* beta-InSe, +2% [1-100] uniaxial strain: HSE06+D3 calculated band gap 1.11 eV [measured: unstrained InSe (P63/mmc): band gap 1.28 eV]
* orthorhombic YScIn₂N₄ (Cmmm): SCAN calculated band gap 0.37 eV